First-principles data

crystal	space group	case	theory	calculated VBM–CBM gap [eV]	expt.
C1 Cs1	P6̄2m	-	LDA	2.72	-
moncheite (PtTe₂)	-	+1.5% [11̄00]/[112̄0] shear strain	vdW-DF3-opt2	0.00	PtTe2 (layered 1T, P-3m1): band gap = 0.5 eV (monolayer, scanning tunneling spectroscopy)
TeS2	C2	+3.6% biaxial strain in the (100) plane	GW (G0W0@r2SCAN)	1.55	-
Ag1 Mg5	R32	at the lattice parameters of Mg₅In	HISS	0.00	-
Ag2 Cu3 Mo3	Amm2	-	HSE06	0.00	-
Cd1 Pb4 S5	I4	-	HSE06	1.50	-
In2 Li1 Na1 Te4	I4̄	-	HSE06	2.17	-
Nb1 Ta2 W3	P3̄m1	-	HSE06	0.00	-
Ge1 Pd1 Si1 V1	Pmn2₁	at the lattice parameters of HfPdGeSi	HISS	0.00	-
Ge2 Mg3 Pt1 Si3	P6̄2m	-	HISS	0.00	-
Bi2 Na2 O2 S1 Se1	P4mm	-	DD-RSH-CAM	1.92	-
Ga1 In3 P3 Sb1	Cm	-	HSEsol	0.18	-
Co1 Fe2 Pd3	P2/m	-	PBEsol+SOC	0.00	-
B3PAsSb	P3m1	+1.6% uniaxial strain along [0001]	r2SCAN	0.58	-
Hg1 Pb2 Sn2 Te5	Cm	-	r2SCANh	0.74	-
Al1 Ca1 Ga1 Ir1	R3m	-	LDA	0.00	-
Cd2Gd2NiPtGe4	C222	-	r2SCAN	0.00	-
O2 S1	Aea2	pressure: 1 GPa	rVV10	2.24	-
Co2 Sn2 Sr1	I4/mmm	-	LDA	0.00	-
GaInAsSb	P3m1	-	WC	0.00	-
Al8 Cu1 Ru1 W2	P312	-	HSE06	0.00	-
Lu2 S2 Te1	Immm	at the lattice parameters of Sc₂S₂Te	DD-r2SCANH	2.14	-
YPdAl5	P4/mmm	-	BLYP	0.00	-
F5 In1 Sn1	Immm	+1.5% (001) biaxial strain, out-of-plane dimension fixed	DD-RSH-CAM	5.07	-